Computed values

With r²SCAN+rVV10, we obtain for As substituting for Pb in In4Sn3Pb (space group I-42m) (1 in 4) (remark: doubtful: it includes the strain energy of another functional's geometry) a substitutional energy of -0.3 eV.
With r2SCAN, we obtain for ordered Ga0.75Al0.25As0.5P0.5 (space group Cm) a cell length a of 13.04 Å, a cell length b of 3.936 Å, a lattice parameter c of 6.813 Å, a calculated density of 4.320 g/cm^3, an average nearest-neighbor distance of 2.387 Å and a ∠(a, c) of the conventional cell of 100.1 degrees.
Calculations on Ga at the Si position (GaSi) (site 4 of 9) in ordered Ge0.5Si4.5C2 (space group Cm) (1 in 18) with r2SCAN yield a cell length a of 15.24 Å, a cell length b of 3.327 Å, a lattice parameter c of 8.538 Å, an average distance from the dopant site to its nearest neighbor of 1.984 Å and an atomic volume change ΔΩ/Ω0 of -0.043 %.
Calculations on a neutral missing Nb atom (VNb) in TiNbCo4 (space group F-43m) (24-atom cell, from the pure elements) with r2SCAN (remark: doubtful: it includes the strain energy of another functional's geometry) yield a formation energy of 0.6 eV.
With PBE+D3(BJ), we obtain for SnSSe (space group P3m1) a cell length a of 3.747 Å and a lattice parameter c of 11.86 Å.
Calculations on PdNi(100) (space group C2/m) (13.0 Å film) with PBE yield an E_surf of 1.5 J m-2.
Calculations on cadmium chloride (CdCl2) (space group P-4m2) with PBE+D3(BJ) yield a cell volume per atom of 29 Å³ per atom. Experiment gives CdCl2 (R-3m) a volume of 24.94 Å³/atom (diffraction).
With PET-MAD-S 1.6 (machine-learned potential), we obtain for the (001) surface of TiO2 (space group Pnma) (18.1 Å film) an E_surf of 0.8 J m-2. Experimentally, TiO2 (rutile, P42/mnm) has a mean surface energy of 2.2 J/m² (anhydrous surface).
Calculations on the (11-20) surface of Cd2ZnTe3 (space group P3m1) (6.9 Å film) with PBE yield an ionisation energy of 5.3 eV.
Calculations on a neutral missing Nb atom (VNb) (site 3 of 3) in TaNb2C3 (space group P2/m) (24-atom cell, from the pure elements) with MACE-MPA-0 (machine-learned potential) yield a formation energy of 4.6 eV.
With HSE06@PBE, we obtain for a neutral missing Sn atom (VSn) (site 3 of 4) in ordered SnS1.75Se0.25 (space group Pm) (24-atom cell) a calculated maximum gap around the Fermi energy of 1.096 eV and a calculated energy separation between the highest filled and lowest empty states of 1.096 eV.
With LDA, we obtain for hexagonal ReB2 (space group P63/mmc) an electronic density of states near the Fermi level (within about 0.4 eV) of 0.221 states/eV per atom.
With rev-vdW-DF2, we obtain for HfZr2Se6 (space group P-31m) (remark: doubtful: the gap is so narrow that the bands may be crossed or inverted) a calculated direct gap Eg,dir of 1.032 eV.
With PBE, we obtain for rock-salt scandium nitride(001) (13.5 Å film) an electron affinity (EA) of 3.5 eV.
Calculations on PdAuSn2(10-10) (space group P-3m1) (7.3 Å film) with PBE yield an E_surf of 0.7 J m-2.
With HSE06@PBE, we obtain for the (100) surface of magnesium metasilicate (MgSiO3) (space group C2/m) (5.2 Å film) a calculated direct gap Eg,dir of 4.603 eV. When bulk MgSiO3 (enstatite, Pbca) is measured, the band gap is 8.8 eV (300 K, normal-incidence specular reflectance).
Calculations on a slab cut parallel to the (10-10) plane of AuZnGa (about 12 Å thick (on the ordered crystal's own axes)) with PBEsol yield a cell length a of 3.285 Å, a cell length b of 7.205 Å, an average nearest-neighbor distance of 2.633 Å and a vertical distance between the top and bottom atoms of 10.79 Å.
With PET-MAD-S 1.6 (machine-learned potential), we obtain for ordered Sn0.125Ge0.375Si0.5C (space group R3m) a formation energy from the elements of 0.1 eV/atom.
With r2SCAN, we obtain for a neutral missing Co atom (VCo) in O3-sodium cobalt oxide (28-atom cell) a total spin moment ms of the cell of 3 μB and a maximum local spin moment of 0.352 μB.
With LAK, we obtain for a neutral missing N atom (VN) in HfWCN (space group P3m1) (36-atom cell, from the pure elements) (remark: doubtful: it includes the strain energy of another functional's geometry) a formation energy of 3.8 eV.
With MACE-MPA-0 (machine-learned potential), we obtain for a neutral missing Si atom (VSi) in ordered ZnGe0.5Si0.5N2 (space group Pc) (32-atom cell, from the pure elements) a formation energy of 10.5 eV.
Calculations on the (11-20) surface of CdZnTe2 (space group R3m) (4.5 Å film) with PBEsol (remark: doubtful: it includes the strain energy of another functional's geometry) yield an E_surf of 0.3 J m-2.
Calculations on the (100) surface of Cd3F2Br4 (space group I4/mmm) (12.2 Å film) with SevenNet-l3i5+D3(BJ) (machine-learned potential) yield an E_surf of 0.2 J m-2.
With PBEsol+D3(BJ), we obtain for Cu substituting for Be in BeF2 (space group P6222) (1 in 9) a total spin moment ms of the cell of 1 μB and a maximum local spin moment of 0.700 μB.